{"formula": "α-quartz silicon dioxide", "sg": "P3221, trigonal", "xc": "GGA-PBEsol", "remark": "without LO-TO splitting", "top zone-centre optical mode [cm⁻¹]": 1134, "experimental value": "highest zone-centre phonon 1157 cm⁻¹ (1.5 K, infrared reflectivity fit)"}
{"formula": "rhombohedral germanium monotelluride", "case": "(0001) plane strained biaxially by +0.5%", "xc": "r²SCAN", "remark": "without LO-TO splitting", "top zone-centre optical mode [cm⁻¹]": 154, "experimental value": "unstrained GeTe (rhombohedral, R3m): highest zone-centre phonon 123 cm⁻¹ (A1 mode, Raman)"}
{"formula": "VPd3Au2", "sg": "Cmmm, orthorhombic", "case": "same cell size and shape as TiPd3Au2", "xc": "r²SCAN", "remark": "without LO-TO splitting", "top zone-centre optical mode [cm⁻¹]": 204}
{"formula": "Pb3GeO8", "sg": "P-4m2, tetragonal", "xc": "GGA-PBEsol", "remark": "without LO-TO splitting", "top zone-centre optical mode [cm⁻¹]": 666}
{"formula": "TaRuBi", "sg": "F-43m, cubic", "xc": "PET-OMat-S (machine-learned potential)", "remark": "without LO-TO splitting", "top zone-centre optical mode [cm⁻¹]": 196}
{"formula": "RuCuBi2O6", "sg": "R3, rhombohedral", "case": "at a pressure of 6 GPa", "xc": "r²SCAN", "remark": "not the ground state; doubtful; without LO-TO splitting", "top zone-centre optical mode [cm⁻¹]": 614}
{"formula": "Rb2BeO2", "sg": "Ibam, orthorhombic", "xc": "r²SCAN", "remark": "without LO-TO splitting", "top zone-centre optical mode [cm⁻¹]": 784}
{"formula": "ordered Mg0.5Zn0.5Se0.5S0.5", "sg": "P1, triclinic", "case": "(001) plane strained biaxially by +2.4%", "xc": "GGA-PBEsol", "remark": "without LO-TO splitting", "top zone-centre optical mode [cm⁻¹]": 340}
{"formula": "Ti2PdSi2", "sg": "Immm, orthorhombic", "xc": "PET-OMAD-S (machine-learned potential)", "remark": "without LO-TO splitting", "top zone-centre optical mode [cm⁻¹]": 496}
{"formula": "MgPb2Sn2Se5", "sg": "R3m, rhombohedral", "xc": "PET-OMat-S (machine-learned potential)", "remark": "without LO-TO splitting", "top zone-centre optical mode [cm⁻¹]": 226}
{"formula": "beryllia", "sg": "P63/m, hexagonal", "xc": "PET-OMAD-S (machine-learned potential)", "remark": "without LO-TO splitting", "top zone-centre optical mode [cm⁻¹]": 1039, "experimental value": "BeO (bromellite, P63mc): highest zone-centre phonon 1097 cm⁻¹ (Raman)"}
{"formula": "Mg2ZnBi2", "sg": "P3m1, trigonal", "xc": "GGA-PBEsol", "remark": "without LO-TO splitting", "top zone-centre optical mode [cm⁻¹]": 245}
{"formula": "Ti3TaSn2", "sg": "P-3m1, trigonal", "xc": "HSE", "remark": "without LO-TO splitting", "top zone-centre optical mode [cm⁻¹]": 279}
{"formula": "Ag2Au3Zn", "sg": "P4/mmm", "xc": "HSE", "remark": "without LO-TO splitting", "top zone-centre optical mode [cm⁻¹]": 167}
{"formula": "Bi5SbWO12", "sg": "P1, triclinic", "xc": "r²SCAN", "remark": "without LO-TO splitting", "top zone-centre optical mode [cm⁻¹]": 829}
{"formula": "CdZn3Se4", "sg": "R3m", "case": "+2.4% biaxial strain in the (11-20) plane", "xc": "HSE", "remark": "without LO-TO splitting", "top zone-centre optical mode [cm⁻¹]": 225}
{"formula": "Cs4GaI5", "sg": "I4", "xc": "GGA-PBEsol", "remark": "without LO-TO splitting", "top zone-centre optical mode [cm⁻¹]": 108}
{"formula": "γ-TiAl", "sg": "P4/mmm", "xc": "GGA-PBEsol", "remark": "without LO-TO splitting", "top zone-centre optical mode [cm⁻¹]": 310}
{"formula": "SrLiCu2", "sg": "R-3m", "xc": "GGA-PBEsol", "remark": "without LO-TO splitting", "top zone-centre optical mode [cm⁻¹]": 439}
{"formula": "Hf6CuAg5", "sg": "Cmm2, orthorhombic", "xc": "GGA-PBEsol", "remark": "without LO-TO splitting", "top zone-centre optical mode [cm⁻¹]": 173}
{"formula": "palmierite-type strontium orthovanadate", "case": "(0001) plane strained biaxially by -2.4%", "xc": "GGA-PBEsol", "remark": "without LO-TO splitting", "top zone-centre optical mode [cm⁻¹]": 892}
{"formula": "rock-salt GaN", "sg": "Fm-3m", "case": "+4.5% biaxial strain in the (110) plane, other dimensions held", "xc": "r²SCAN", "remark": "without LO-TO splitting", "top zone-centre optical mode [cm⁻¹]": 165, "experimental value": "unstrained GaN (F-43m): highest zone-centre phonon 552 cm⁻¹"}
{"formula": "ordered Sr2.5Ca0.5MgAg2", "sg": "I4/mmm, tetragonal", "xc": "GGA-PBEsol", "remark": "without LO-TO splitting", "top zone-centre optical mode [cm⁻¹]": 170}
{"formula": "AlHf2Ti", "sg": "P4/mmm, tetragonal", "xc": "r²SCAN", "remark": "without LO-TO splitting", "top zone-centre optical mode [cm⁻¹]": 282}